First-principles data

At the Boltzmann equation in the hybrid HSE06 level, GaN (gallium(III) nitride) (P4₂/mnm) shows a coherence (tunnelling) conductivity normalised to total κL at room temperature (HSE06 + BTE) of 0.11 %, an anisotropy factor κ_lat(max)/κ_lat(min) at room temperature from the BTE with the HSE06 hybrid functional of 1.42, a smallest eigenvalue of κ_lat (HSE06, phonon BTE, T = 300 K) of 141.99 W/m-K, a mean frequency-normalised phonon linewidth at room temperature from HSE06 Boltzmann transport of 0.54 %, an average κL at room temperature (HSE06, BTE) of 162.02 W/m-K and a κl,avg (HSE06, T = 300 K, grain size 20 nm) of 14.2 W/m-K. As measured, GaN (P63mc) has a thermal conductivity of 220 W/(m K) (n-type).
At the Boltzmann equation in the hybrid HSE06 level, GeSi₂N₄ (Cc) shows a coherence (tunnelling) conductivity normalised to total κL at room temperature (HSE06 + BTE) of 0.00 %, an anisotropy factor κ_lat(max)/κ_lat(min) at room temperature from the BTE with the HSE06 hybrid functional of 1.27, a κL along the lowest-κL direction (HSE06, 300 K) of 74.5 W/m-K, a mean frequency-normalised phonon linewidth at room temperature from HSE06 Boltzmann transport of 0.20 % and an average κL at room temperature (HSE06, BTE) of 82.44 W/m-K.
At the Boltzmann equation in the hybrid HSE06 level, HgBe₅I₁₂ (P1) shows a coherence (tunnelling) conductivity normalised to total κL at room temperature (HSE06 + BTE) of 41.00 %, an anisotropy factor κ_lat(max)/κ_lat(min) at room temperature from the BTE with the HSE06 hybrid functional of 2.26, a smallest eigenvalue of κ_lat (HSE06, phonon BTE, T = 300 K) of 0.13 W/m-K, a mean frequency-normalised phonon linewidth at room temperature from HSE06 Boltzmann transport of 5.00 % and a directionally averaged HSE06 κL at room temperature of 0.22 W/m-K.
According to Boltzmann equation in the hybrid HSE06, SrRu2O6 (P-31m) has a coherence (tunnelling) conductivity normalised to total κL at room temperature (HSE06 + BTE) of 3.11 % and a mean relative phonon linewidth at room temperature (HSE06) of 1.2 %.
At the Boltzmann equation in the hybrid HSE06 level, MgMnB2O5 (P-1) shows a coherence (tunnelling) conductivity normalised to total κL at room temperature (HSE06 + BTE) of 10.27 % and a mean frequency-normalised phonon linewidth at room temperature from HSE06 Boltzmann transport of 2.35 %.
At the Boltzmann equation in the hybrid HSE06 level, Cu2In2TeS3 (C2) shows a coherence (tunnelling) conductivity normalised to total κL at room temperature (HSE06 + BTE) of 1.59 %, an anisotropy factor κ_lat(max)/κ_lat(min) at room temperature from the BTE with the HSE06 hybrid functional of 1.15, a smallest eigenvalue of κ_lat (HSE06, phonon BTE, T = 300 K) of 5.68 W/m-K, a mean frequency-normalised phonon linewidth at room temperature from HSE06 Boltzmann transport of 3.05 % and a directionally averaged HSE06 κL at room temperature of 6.11 W/m-K.
According to Boltzmann equation in the hybrid HSE06, paracostibite cobalt sulfoantimonide has a coherence (tunnelling) conductivity normalised to total κL at room temperature (HSE06 + BTE) of 1.00 %, an anisotropy factor κ_lat(max)/κ_lat(min) at room temperature from the BTE with the HSE06 hybrid functional of 1.32, a smallest eigenvalue of κ_lat (HSE06, phonon BTE, T = 300 K) of 17.67 W/m-K, a mean frequency-normalised phonon linewidth at room temperature from HSE06 Boltzmann transport of 0.30 % and a directionally averaged HSE06 κL at room temperature of 20.93 W/m-K. Experimentally, CoSbS (Pbca) has a thermal conductivity of 7.86 W/(m K) (polycrystal, 98% dense, 300 K, laser flash with DSC heat capacity).
At the Boltzmann equation in the hybrid HSE06 level, BaSnTeO₆ (P312) shows a coherence (tunnelling) conductivity normalised to total κL at room temperature (HSE06 + BTE) of 1.94 %, an anisotropy factor κ_lat(max)/κ_lat(min) at room temperature from the BTE with the HSE06 hybrid functional of 2.16, a smallest eigenvalue of κ_lat (HSE06, phonon BTE, T = 300 K) of 3.85 W/m-K, a mean frequency-normalised phonon linewidth at room temperature from HSE06 Boltzmann transport of 0.99 % and a directionally averaged HSE06 κL at room temperature of 6.8 W/m-K.
At the Boltzmann equation in the hybrid HSE06 level, Gd₂HfO₅ (Cmcm) shows a coherence (tunnelling) conductivity normalised to total κL at room temperature (HSE06 + BTE) of 3.48 % and a mean frequency-normalised phonon linewidth at room temperature from HSE06 Boltzmann transport of 1.83 %.
According to Boltzmann equation in the hybrid HSE06, FeAl₃ (iron trialuminide) (P4₂/mnm) has a coherence (tunnelling) conductivity normalised to total κL at room temperature (HSE06 + BTE) of 3.74 %, an anisotropy factor κ_lat(max)/κ_lat(min) at room temperature from the BTE with the HSE06 hybrid functional of 1.24, a smallest eigenvalue of κ_lat (HSE06, phonon BTE, T = 300 K) of 8.92 W/m-K, a mean frequency-normalised phonon linewidth at room temperature from HSE06 Boltzmann transport of 0.97 % and a directionally averaged HSE06 κL at room temperature of 10.3 W/m-K. When FeAl3 (C2/m) is measured, the thermal conductivity is 7.95 W/(m K) (thin reaction layer between steel and cast Al).
At the Boltzmann equation in the hybrid HSE06 level, La₃MoO₆ (R-3) shows a coherence (tunnelling) conductivity normalised to total κL at room temperature (HSE06 + BTE) of 5.65 % and a mean relative phonon linewidth at room temperature (HSE06) of 2.1 %.
According to Boltzmann equation in the hybrid HSE06, BeAl4S7 (Cc) has a coherence (tunnelling) conductivity normalised to total κL at room temperature (HSE06 + BTE) of 1.87 %, an anisotropy factor κ_lat(max)/κ_lat(min) at room temperature from the BTE with the HSE06 hybrid functional of 1.11, a smallest eigenvalue of κ_lat (HSE06, phonon BTE, T = 300 K) of 10.23 W/m-K, a mean frequency-normalised phonon linewidth at room temperature from HSE06 Boltzmann transport of 0.74 % and a directionally averaged HSE06 κL at room temperature of 10.8 W/m-K.
According to Boltzmann equation in the hybrid HSE06, NdLuSc2O6 (Pmn21) has a coherence (tunnelling) conductivity normalised to total κL at room temperature (HSE06 + BTE) of 14.00 %, an anisotropy factor κ_lat(max)/κ_lat(min) at room temperature from the BTE with the HSE06 hybrid functional of 1.26, a smallest eigenvalue of κ_lat (HSE06, phonon BTE, T = 300 K) of 3.11 W/m-K, a mean frequency-normalised phonon linewidth at room temperature from HSE06 Boltzmann transport of 3.20 % and a directionally averaged HSE06 κL at room temperature of 3.5 W/m-K.
According to Boltzmann equation in the hybrid HSE06, ScAlN2 (Pmc21) has a coherence (tunnelling) conductivity normalised to total κL at room temperature (HSE06 + BTE) of 0.00 %, a lattice thermal conductivity anisotropy κ_max/κ_min at room temperature (HSE06) of 1.5, a κL along the lowest-κL direction (HSE06, 300 K) of 40.25 W/m-K, a mean relative phonon linewidth at room temperature (HSE06) of 0.6 % and an average κL at room temperature (HSE06, BTE) of 53.45 W/m-K.
According to Boltzmann equation in the hybrid HSE06, Gd₂WO₆ (P2₁2₁2₁) has a coherence (tunnelling) conductivity normalised to total κL at room temperature (HSE06 + BTE) of 13.15 % and a mean relative phonon linewidth at room temperature (HSE06) of 2.5 %.
According to Boltzmann equation in the hybrid HSE06, LaCu₂O₄ (C2/c) has a coherence (tunnelling) conductivity normalised to total κL at room temperature (HSE06 + BTE) of 2.53 % and a mean frequency-normalised phonon linewidth at room temperature from HSE06 Boltzmann transport of 1.25 %.
According to Boltzmann equation in the hybrid HSE06, ZnAl₃ZrN₅ (P6₃mc) has a coherence (tunnelling) conductivity normalised to total κL at room temperature (HSE06 + BTE) of 0.85 %, an anisotropy factor κ_lat(max)/κ_lat(min) at room temperature from the BTE with the HSE06 hybrid functional of 3.00, a smallest eigenvalue of κ_lat (HSE06, phonon BTE, T = 300 K) of 13.18 W/m-K, a mean frequency-normalised phonon linewidth at room temperature from HSE06 Boltzmann transport of 0.99 % and a directionally averaged HSE06 κL at room temperature of 30.7 W/m-K.
At the Boltzmann equation in the hybrid HSE06 level, InGa5N6 (Pmn21) shows a coherence (tunnelling) conductivity normalised to total κL at room temperature (HSE06 + BTE) of 0.30 %, an anisotropy factor κ_lat(max)/κ_lat(min) at room temperature from the BTE with the HSE06 hybrid functional of 1.17, a smallest eigenvalue of κ_lat (HSE06, phonon BTE, T = 300 K) of 84.08 W/m-K, a mean frequency-normalised phonon linewidth at room temperature from HSE06 Boltzmann transport of 0.22 % and a directionally averaged HSE06 κL at room temperature of 88.9 W/m-K.
At the Boltzmann equation in the hybrid HSE06 level, VS (P63/mmc) shows a coherence (tunnelling) conductivity normalised to total κL at room temperature (HSE06 + BTE) of 0.68 % and a mean frequency-normalised phonon linewidth at room temperature from HSE06 Boltzmann transport of 0.74 %.
According to Boltzmann equation in the hybrid HSE06, ZnAlON (Pna21) has a coherence (tunnelling) conductivity normalised to total κL at room temperature (HSE06 + BTE) of 1.52 %, an anisotropy factor κ_lat(max)/κ_lat(min) at room temperature from the BTE with the HSE06 hybrid functional of 1.29, a smallest eigenvalue of κ_lat (HSE06, phonon BTE, T = 300 K) of 15.17 W/m-K, a mean frequency-normalised phonon linewidth at room temperature from HSE06 Boltzmann transport of 1.32 %, an average κL at room temperature (HSE06, BTE) of 16.67 W/m-K and a κl,avg (HSE06, T = 300 K, grain size 20 nm) of 3.3 W/m-K.
At the Boltzmann equation in the hybrid HSE06 level, Sr₄BiO₇ (P2₁) shows a coherence (tunnelling) conductivity normalised to total κL at room temperature (HSE06 + BTE) of 28.00 % and a mean frequency-normalised phonon linewidth at room temperature from HSE06 Boltzmann transport of 4.80 %.
At the Boltzmann equation in the hybrid HSE06 level, Tl₂Sr₂O₅ (Cmc2₁) shows a coherence (tunnelling) conductivity normalised to total κL at room temperature (HSE06 + BTE) of 24.22 %, a lattice thermal conductivity anisotropy κ_max/κ_min at room temperature (HSE06) of 1.6, a κL along the lowest-κL direction (HSE06, 300 K) of 1.36 W/m-K, a mean relative phonon linewidth at room temperature (HSE06) of 6.2 % and an average κL at room temperature (HSE06, BTE) of 1.66 W/m-K.
At the Boltzmann equation in the hybrid HSE06 level, Pt2SnO6 (P21/c) shows a coherence (tunnelling) conductivity normalised to total κL at room temperature (HSE06 + BTE) of 3.05 %, a lattice thermal conductivity anisotropy κ_max/κ_min at room temperature (HSE06) of 1.5, a κL along the lowest-κL direction (HSE06, 300 K) of 12.05 W/m-K, a mean relative phonon linewidth at room temperature (HSE06) of 1.2 % and an average κL at room temperature (HSE06, BTE) of 14.90 W/m-K.
According to Boltzmann equation in the hybrid HSE06, MgZrN₂ (I4₁/amd) has a coherence (tunnelling) conductivity normalised to total κL at room temperature (HSE06 + BTE) of 3.59 %, an anisotropy factor κ_lat(max)/κ_lat(min) at room temperature from the BTE with the HSE06 hybrid functional of 1.21, a smallest eigenvalue of κ_lat (HSE06, phonon BTE, T = 300 K) of 11.10 W/m-K, a mean frequency-normalised phonon linewidth at room temperature from HSE06 Boltzmann transport of 1.72 %, an average κL at room temperature (HSE06, BTE) of 12.69 W/m-K and a κl,avg (HSE06, T = 300 K, grain size 20 nm) of 4.5 W/m-K.
At the Boltzmann equation in the hybrid HSE06 level, ZnMnS₂ (Pmc2₁) shows a coherence (tunnelling) conductivity normalised to total κL at room temperature (HSE06 + BTE) of 0.59 % and a mean frequency-normalised phonon linewidth at room temperature from HSE06 Boltzmann transport of 1.77 %.
According to Boltzmann equation in the hybrid HSE06, LaY₇O₁₂ (C2/c) has a coherence (tunnelling) conductivity normalised to total κL at room temperature (HSE06 + BTE) of 8.00 %, an anisotropy factor κ_lat(max)/κ_lat(min) at room temperature from the BTE with the HSE06 hybrid functional of 1.01, a smallest eigenvalue of κ_lat (HSE06, phonon BTE, T = 300 K) of 7.84 W/m-K, a mean frequency-normalised phonon linewidth at room temperature from HSE06 Boltzmann transport of 1.60 %, an average κL at room temperature (HSE06, BTE) of 7.87 W/m-K and a κl,avg (HSE06, T = 300 K, grain size 20 nm) of 2.6 W/m-K.
According to Boltzmann equation in the hybrid HSE06, Cs₃KHf₂O₆ (P6₃/mcm) has a coherence (tunnelling) conductivity normalised to total κL at room temperature (HSE06 + BTE) of 13.00 %, an anisotropy factor κ_lat(max)/κ_lat(min) at room temperature from the BTE with the HSE06 hybrid functional of 2.05, a smallest eigenvalue of κ_lat (HSE06, phonon BTE, T = 300 K) of 1.61 W/m-K, a mean frequency-normalised phonon linewidth at room temperature from HSE06 Boltzmann transport of 4.40 % and a directionally averaged HSE06 κL at room temperature of 2.73 W/m-K.
According to Boltzmann equation in the hybrid HSE06, CaRuO₄ (Pbcn) has a coherence (tunnelling) conductivity normalised to total κL at room temperature (HSE06 + BTE) of 17.14 % and a mean relative phonon linewidth at room temperature (HSE06) of 3.6 %.
According to Boltzmann equation in the hybrid HSE06, Pd₂Ga₂O₇ (C2/m) has a coherence (tunnelling) conductivity normalised to total κL at room temperature (HSE06 + BTE) of 2.34 %, a lattice thermal conductivity anisotropy κ_max/κ_min at room temperature (HSE06) of 6.2, a κL along the lowest-κL direction (HSE06, 300 K) of 4.96 W/m-K, a mean relative phonon linewidth at room temperature (HSE06) of 1.1 % and an average κL at room temperature (HSE06, BTE) of 14.59 W/m-K.
At the Boltzmann equation in the hybrid HSE06 level, B1 aluminium nitride shows a coherence (tunnelling) conductivity normalised to total κL at room temperature (HSE06 + BTE) of 0.74 %, an anisotropy factor κ_lat(max)/κ_lat(min) at room temperature from the BTE with the HSE06 hybrid functional of 1.00, a smallest eigenvalue of κ_lat (HSE06, phonon BTE, T = 300 K) of 80.67 W/m-K, a mean frequency-normalised phonon linewidth at room temperature from HSE06 Boltzmann transport of 0.75 %, an average κL at room temperature (HSE06, BTE) of 80.67 W/m-K and a κl,avg (HSE06, T = 300 K, grain size 20 nm) of 23.6 W/m-K. When AlN (wurtzite, P63mc) is measured, the thermal conductivity is 180 W/(m K) (ceramic).
According to Boltzmann equation in the hybrid HSE06, YNb₃O₆ (Cm) has a coherence (tunnelling) conductivity normalised to total κL at room temperature (HSE06 + BTE) of 2.32 %, an anisotropy factor κ_lat(max)/κ_lat(min) at room temperature from the BTE with the HSE06 hybrid functional of 1.21, a smallest eigenvalue of κ_lat (HSE06, phonon BTE, T = 300 K) of 6.96 W/m-K, a mean frequency-normalised phonon linewidth at room temperature from HSE06 Boltzmann transport of 1.35 % and a directionally averaged HSE06 κL at room temperature of 7.7 W/m-K.
According to Boltzmann equation in the hybrid HSE06, Ba₃Al₆Si₂O₁₆ (P1) has a coherence (tunnelling) conductivity normalised to total κL at room temperature (HSE06 + BTE) of 27.66 %, an anisotropy factor κ_lat(max)/κ_lat(min) at room temperature from the BTE with the HSE06 hybrid functional of 1.41, a smallest eigenvalue of κ_lat (HSE06, phonon BTE, T = 300 K) of 1.46 W/m-K, a mean frequency-normalised phonon linewidth at room temperature from HSE06 Boltzmann transport of 2.49 % and a directionally averaged HSE06 κL at room temperature of 1.73 W/m-K.